Simulation summary

In experiments on unstrained BN (hexagonal, AA' stacking, P63/mmc), the highest zone-centre phonon is 1366 cm⁻¹ (Raman spectroscopy).
Q: What does non-SCC DFTB (tight binding) give for wurtzite boron nitride (under biaxial strain of +2% in the (10-10) plane) (remark: without LO-TO splitting)?
A: The highest phonon wavenumber at q = 0 (without LO–TO splitting) is 926 cm-1.

Q: What does PBE give for Ir3Si [Pm-3m] (remark: without LO-TO splitting)?
A: The highest phonon wavenumber at q = 0 (without LO–TO splitting) is 214 cm-1.

Task: estimate the PBEsol result for LiZnN [F-43m] (+3% biaxial strain in the (111) plane) (remark: without LO-TO splitting).
Answer: highest phonon wavenumber at q = 0 (without LO–TO splitting) 489 cm-1

In the lab, BP (zinc blende, F-43m) at ambient pressure shows a highest zone-centre phonon of 794 cm⁻¹ (300 K, Raman scattering).
Q: What does GFN1-xTB (tight binding) give for wurtzite boron phosphide [P63mc] (under 1.5 GPa pressure) (remark: without LO-TO splitting)?
A: The highest phonon wavenumber at q = 0 (without LO–TO splitting) is 796 cm-1.

Q: What does MACE-MPA-0 (machine-learned potential) give for VZr2CN2 [I4mm] (remark: without LO-TO splitting)?
A: The highest phonon wavenumber at q = 0 (without LO–TO splitting) is 616 cm-1.

Task: estimate the PBEsol result for half-Heusler NbCoSb [F-43m] (remark: without LO-TO splitting).
Answer: highest phonon wavenumber at q = 0 (without LO–TO splitting) 232 cm-1

Q: What does PBEsol give for ordered Ta0.5Nb0.5N [Pmm2] (remark: without LO-TO splitting)?
A: The highest phonon wavenumber at q = 0 (without LO–TO splitting) is 588 cm-1.

Task: estimate the PET-OMAD-S (machine-learned potential) result for hcp rhenium [P63/mmc] (remark: without LO-TO splitting).
Answer: highest phonon wavenumber at q = 0 (without LO–TO splitting) 147 cm-1